Calculated properties

Crystal & Space group & System & Functional & Remark & Result & observed \\
\hline
Na5Cl4Br & C2/m, no. 12 & - & MACE-MPA-0 (machine-learned potential) & - & frequency of the lowest Γ-point optical mode (negative values denote imaginary frequencies) 65.57 cm^-1 & - \\
CuAu5Ca6 & Cmmm, no. 65 & neutral Ca-on-Au antisite (Ca_Au) (site 1 of 3), 36-atom simulation cell, with respect to the elemental phases & r²SCAN+SOC & doubtful: it includes the strain energy of another functional's geometry & ΔE_f 1.9 eV & - \\
(010) copper molybdate-III surface & - & 14.5-Å-thick slab & v2-sregTM & not the ground state & maximum local spin moment 0.659 μ_B & - \\
IrRuSc2 & Fm-3m, no. 225 & - & PET-MAD-S 1.6 (machine-learned potential) & - & E_f -0.9 eV/atom & - \\
BaSrCdPBi & Cmc21, no. 36 & - & PBEsol & - & mean atomic volume 31 Å^3/atom & - \\
(010) NiCo4Ru surface & Amm2, no. 38 & 7.5-Å-thick slab & PBEsol & - & WF 4.6 eV & - \\
Hf2TaS4Se2 & Cm, no. 8 & - & HSE06+D3(BJ) & - & DOS within ~0.4 eV of E_F 0.339 states/eV per atom & - \\
SnSiS2Te2 & P21, no. 4 & - & LDA & doubtful: it includes the strain energy of another functional's geometry & ΔE_mix vs. P21/c SiSTe and P21/c SnSTe 1.330 meV per atom & - \\
Ga2Ag2TeSe3 & Fmm2, no. 42 & - & PBEsol & - & ΔE_mix vs. P-4m2 AgGaTe2 and P-4m2 AgGaSe2 7.556 meV per atom & - \\
černýite (copper cadmium tin sulfide) & - & Ag incorporated on the Cu sublattice (Ag_Cu), 1-in-8 replacement & CAM-B3LYP & - & calculated E_gap (HOMO-LUMO) 3.672 eV & - \\
SnCuAu2 & R3m, no. 160 & - & HSE06 & - & C33 131.0 GPa; C44 5.13 GPa; ν (Hill average) 0.448 & - \\
beta-InSe & P63/mmc & Ta substituting for Se, 1 in 16 & r²SCAN+rVV10 & - & lattice parameter a 4.064 Å; lattice constant c 16.07 Å; mean dopant–neighbour distance over the 3 closest atoms 2.579 Å; lattice volume change on a per-atom basis -3.230 % & - \\
AlAg2 & P-62m, no. 189 & neutral Ag-on-Al antisite (Ag_Al) (site 1 of 2), Al-rich case, periodic cell with 27 atoms & PET-OMAD-S (machine-learned potential) & - & ΔE_f 0.5 eV & - \\
NiIrGe2Si2 & R-3m, no. 166 & - & LDA & - & DOS within ~0.4 eV of E_F 0.330 states/eV per atom & - \\
Mn2WTa3 & P4/mmm, no. 123 & - & MACE-MPA-0 (machine-learned potential) & - & bulk modulus B_0 279 GPa & - \\
(111) In2Rh surface & Fm-3m, no. 225 & 7.2-Å-thick slab & HISS & - & DOS within ~0.2 eV of E_F 0.569 states/eV per atom & - \\
Ru4Ir5 & I4/mmm & (100) surface, 8.1 Å film & HSE06 & doubtful: it includes the strain energy of another functional's geometry & surface formation energy 3.4 J/m2 & - \\
Ra2YOsO6 & #139 & neutral yttrium on the radium site, 40 atoms per supercell & r²SCAN+rVV10 & not the ground state & total spin magnetic moment of the cell 11 μ_B; maximum local spin moment 1.490 μ_B & - \\
GaZnNi4Hf2 & P-3m1, no. 164 & - & r²SCAN+rVV10 & - & DOS within ~0.2 eV of E_F 0.623 states/eV per atom & - \\
β-magnesium molybdate & - & - & DD-r²SCANH & - & calculated maximum gap around the Fermi energy 6.818 eV; calculated E_gap (HOMO-LUMO) 6.818 eV & optical gap = 4.97 eV (the energy at which the edge's Urbach tails converge, from 100 to 500 K, by optical absorption, on a single crystal) \\
MoTi3C4 & I4/mmm, no. 139 & - & PET-OMat-S (machine-learned potential) & - & Voigt–Reuss–Hill shear modulus 186.6 GPa; Hill Young's modulus E_H 457.0 GPa; C11 581.9 GPa; C12 124.2 GPa; C13 128.5 GPa; C33 562.1 GPa & - \\
SrBaTe2 & P4/mmm, no. 123 & - & HSE06 & - & lattice parameter a 4.868 Å; lattice constant c 6.882 Å; theoretical density 4.890 g/cm3; mean nearest-neighbour distance 3.441 Å; separation of the closest pair of atoms 3.441 Å & - \\
(010) Ru3TiSc2Si3 surface & Amm2, no. 38 & 17.4-Å-thick slab & vdW-DF3-opt2 & - & DOS within ~0.2 eV of E_F 0.548 states/eV per atom & - \\
(001) IrSr2N2 surface & I4/mmm, no. 139 & 18.6-Å-thick slab & PBEsol & - & surface formation energy 0.7 J/m2 & - \\